DFT results

compound & symmetry & system & theory & remark & result & experimental value \\
\hline
PdPt$_3$ & #225 & - & DFT-PBEsol & - & density of states within about 0.2 eV of the Fermi energy 0.952 states/eV per atom; Fermi-surface average of v$_F$ 4.662 10⁵ m/s & - \\
BiSc$_2$F$_9$ & #65 & - & DFT-PBEsol & - & density ρ 3.509 g/cm^3; mean distance to the closest neighbouring atom 2.040 angstrom; unit cell dimension a 5.901 angstrom; lattice parameter b 17.80 angstrom; unit-cell edge length c 4.235 angstrom; mean distance between the bismuth site and the 6 closest atoms 2.218 angstrom & - \\
Hg$_3$P$_2$ & #224 & - & SevenNet-0 (machine-learned potential) & - & K$_0$ 50 GPa & - \\
ordered HgS$_{0.5}$Te$_{0.5}$ & #160 & +0.75% uniaxial deformation along [11$\bar{2}$0] & DFT-PBEsol & - & density of states within about 0.2 eV of the Fermi energy 0.073 states/eV per atom & - \\
CsRbCrO$_3$ & #64 & - & PBE+U & - & E$_f$ -1.96 eV atom⁻¹ & - \\
NaLiSc2Hf4O12 & Pm & - & DFT (r2SCAN) & - & mean atomic volume 11.7 Å³ per atom & - \\
Pb$_2$YNbO$_6$ & #225 & - & DFT-PBEsol & doubtful & lowest zone-centre optic mode frequency (negative when imaginary) -196.7 1/cm & - \\
Ca$_2$ZrPbO$_6$ & #225 & - & MACE-MPA-0 (machine-learned potential) & - & lowest zone-centre optic mode frequency (negative when imaginary) -238.6 1/cm & - \\
Ba3SrO2I4 & Cm & -3.6% uniaxial strain along [010] & DFT-PBE & - & E(ε) − E(0) 6.102 meV atom⁻¹; uniaxial normal stress (compression negative) -1.378 GPa & - \\
GaAl$_2$Sb$_3$ & #44 & +1.5% uniaxial deformation along [010] & DFT-PBEsol & - & maximum distance from Al to its first-shell neighbors 2.684 angstrom; avg. transverse strain ε$_T$ -0.386 % & - \\
ordered Ga$_{0.75}$Al$_{0.25}$P & #8 & - & HSE06@PBE & - & calculated lowest direct band-gap energy E$_{dir}$ 2.143 eV & - \\
Sc$_2$AlN$_3$ & #164 & +3% uniaxial deformation along [1$\bar{1}$00] & DFT-PBEsol & - & mean atomic volume 10.4 Å³ per atom & - \\
hexagonal La2O3 & P-3m1 & - & PBE+D3(BJ)-ATM & without LO-TO splitting & top zone-centre optical mode 434 1/cm & highest zone-centre phonon 408 cm⁻¹ (single crystal, Raman spectroscopy) \\
TiMoN & C2 & - & DFT (r2SCAN) & - & density of states within about 0.4 eV of the Fermi energy 0.541 states/eV per atom; configurational energy (Imma ordering taken as zero) -5.039 meV atom⁻¹ & - \\
ThTc2Si2 & I4/mmm & +0.8% biaxial strain in the (001) plane & r²SCAN+SOC & - & mean atomic volume 17.8 Å³ per atom & - \\
ZrCo$_6$Ge$_6$ & #191 & - & DFT-PBE & - & density of states within about 0.4 eV of the Fermi energy 0.763 states/eV per atom & - \\
PdS$_2$ & #164 & - & DFT (LDA) & - & E$_f$ -0.40 eV atom⁻¹ & PdS2 (Pbca): formation enthalpy -19.4 kcal/mol (298 K) \\
LiScRu$_2$O$_6$ & #121 & - & SevenNet-l3i5 (machine-learned potential) & - & lowest zone-centre optic mode frequency (negative when imaginary) -245.8 1/cm & - \\
h-BN & #194 & -1.5% uniaxial deformation along [1$\bar{1}$00] & GFN1-xTB (tight binding) & - & mean atomic volume 9.1 Å³ per atom & unstrained BN (P63/mmc): volume 9.04 Å³/atom (diffraction) \\
SnZnO2 & R-3m & - & DFT (LDA) & - & E$_f$ -1.42 eV atom⁻¹ & - \\
CsCl & Pm-3m & -4.5% biaxial strain in the (110) plane, other dimensions held & DFT-PBEsol & - & calculated VBM–CBM gap 4.84 eV & unstrained CsCl (CsCl type, Pm-3m): band gap 8.3 eV (mostly low-temperature values) \\
NiPtAu$_2$ & #187 & - & DFT-PBE & - & density of states within about 0.2 eV of the Fermi energy 1.046 states/eV per atom; Fermi-surface average of v$_F$ 3.328 10⁵ m/s; spin polarisation of the electronic states near the Fermi level -53.06 %; maximum spin magnetic moment on a single atom 0.405 μ_B & - \\
BaInAs & #156 & - & GW (G0W0 from PBE) & - & calculated VBM–CBM gap 0.91 eV & - \\
BaSc2ZrS4 & C2/m & - & DFT-PBE & - & shortest Zr nearest-neighbour distance 2.664 angstrom; maximum distance from Zr to its first-shell neighbors 2.726 angstrom & - \\